* Ru3Rh2Al5 in P4/mmm, -2% biaxial strain in the (100) plane: DFT-PBEsol lattice constant c 14.58 Å, ρ_calc 8.315 g/cm^3, avg. NN distance rNN 2.548 Å, minimum first-shell distance around Rh 2.575 Å, distance from Rh to its farthest first-shell neighbor 2.576 Å, relative change in the (100) interplanar spacing 1.862 %
* strontium zirconium titanium oxide Sr2ZrTiO6 in I4/m, under biaxial strain of -3% in the (110) plane: DFT-PBEsol lattice constant c 7.842 Å, ρ_calc 5.563 g/cm^3, avg. NN distance rNN 2.061 Å, minimum first-shell distance around O 1.899 Å, distance from O to its farthest first-shell neighbor 2.104 Å, relative change in the (110) interplanar spacing 2.010 %
* Li3Zn2 in R-3m: DFT-r2SCAN (remark: doubtful) lattice constant c 13.61 Å
* wurtzite InSb, under biaxial strain of +1% in the (10-10) plane: DFT-PBE lattice constant c 7.777 Å, ρ_calc 5.310 g/cm^3, avg. NN distance rNN 2.875 Å, minimum first-shell distance around Sb 2.875 Å, distance from Sb to its farthest first-shell neighbor 2.901 Å, relative change in the (10-10) interplanar spacing -0.692 %; vs lab value: InSb (P63mc): a = 4.571, c = 7.522 Å (nanostructure, X-ray diffraction); unstrained InSb (cubic, F-43m): density 5.775 g/cm³ (300 K)
* Mn4AuZn3 intermetallic in P4/mmm, +1% [100] uniaxial strain: DFT-PBE lattice constant c 12.13 Å, ρ_calc 8.754 g/cm^3, avg. NN distance rNN 2.647 Å, minimum first-shell distance around Mn 2.619 Å, distance from Mn to its farthest first-shell neighbor 3.351 Å, strain averaged over the two transverse directions -0.467 %
* defect chalcopyrite ZnGa2S4 in I-4, -1% [100] uniaxial strain: DFT-r2SCAN lattice constant c 10.42 Å, ρ_calc 3.794 g/cm^3, avg. NN distance rNN 2.291 Å, minimum first-shell distance around Ga 2.283 Å, distance from Ga to its farthest first-shell neighbor 2.286 Å, strain averaged over the two transverse directions 0.325 %; vs lab value: unstrained ZnGa2S4 (I-4): density 3.7 g/cm³; unstrained ZnGa2S4 (defect chalcopyrite, I-4): a = 5.274, c = 10.44 Å (298 K, structure uncertain)
* Ba3Ru2O7 in I4/mmm: DFT-PBEsol lattice constant c 21.32 Å, ρ_calc 7.252 g/cm^3, avg. NN distance rNN 2.170 Å
* Ba4Hf2ZrTiO12 in I4mm, -1% [100] uniaxial strain: DFT-PBE lattice constant c 8.376 Å, ρ_calc 7.115 g/cm^3, avg. NN distance rNN 2.213 Å, minimum first-shell distance around Ti 1.915 Å, distance from Ti to its farthest first-shell neighbor 2.149 Å, strain averaged over the two transverse directions 0.263 %
* InBN2 in P-6m2: rVV10 (remark: doubtful) lattice constant c 6.784 Å
* calcium titanium oxide CaTiO3 in P4mm: DFT-PBEsol (remark: doubtful) lattice constant c 4.003 Å, average distance from the Ca site to its 12 nearest neighbors 2.767 Å
* aluminum hafnium zirconium carbide Al4HfZrC5 in R3m, +0.75% [11-20] uniaxial strain: DFT-PBE lattice constant c 41.01 Å, ρ_calc 5.471 g/cm^3, avg. NN distance rNN 2.091 Å, minimum first-shell distance around C 1.949 Å, distance from C to its farthest first-shell neighbor 2.391 Å, strain averaged over the two transverse directions -0.166 %
* Mg2TiSiO6 in R3, under biaxial strain of -0.8% in the (10-10) plane: DFT-r2SCAN lattice constant c 13.44 Å, ρ_calc 3.918 g/cm^3, avg. NN distance rNN 1.847 Å, minimum first-shell distance around Mg 2.001 Å, distance from Mg to its farthest first-shell neighbor 2.161 Å, relative change in the (10-10) interplanar spacing 0.524 %
* tungsten tantalum rhenium sulfide W2TaReS8 in P-6m2, +1% [11-20] uniaxial strain: PBE+D3(BJ) lattice constant c 23.85 Å, ρ_calc 7.704 g/cm^3, avg. NN distance rNN 2.413 Å, minimum first-shell distance around W 2.413 Å, distance from W to its farthest first-shell neighbor 2.426 Å, strain averaged over the two transverse directions -0.218 %
* hafnium molybdenum nitride HfMoN2 in P-6m2, under biaxial strain of +0.8% in the (10-10) plane: DFT-PBEsol lattice constant c 5.812 Å, ρ_calc 11.61 g/cm^3, avg. NN distance rNN 2.190 Å, minimum first-shell distance around Mo 2.154 Å, distance from Mo to its farthest first-shell neighbor 2.164 Å, relative change in the (10-10) interplanar spacing -0.535 %
* alpha-LiH2N in I-4, under biaxial strain of -3% in the (110) plane: DFT-r2SCAN lattice constant c 9.964 Å, ρ_calc 1.271 g/cm^3, avg. NN distance rNN 1.276 Å, minimum first-shell distance around H 1.017 Å, distance from H to its farthest first-shell neighbor 1.020 Å, relative change in the (110) interplanar spacing 1.920 %; vs lab value: unstrained LiH2N (I-4): density 1.18 g/cm³ (298 K); unstrained LiH2N (tetragonal, I-4): a = 5.034, c = 10.256 Å
* NiO in R-3m, -1.2% biaxial strain in the (11-20) plane: DFT-PBEsol lattice constant c 7.005 Å, ρ_calc 7.172 g/cm^3, avg. NN distance rNN 2.035 Å, minimum first-shell distance around Ni 2.035 Å, distance from Ni to its farthest first-shell neighbor 2.062 Å, relative change in the (11-20) interplanar spacing 1.321 %; vs lab value: unstrained NiO (R-3m): a = 2.95, c = 7.212 Å (2 K, neutron powder diffraction); unstrained NiO (trigonal, R-3m): density 6.79 g/cm³ (296 K, X-ray density)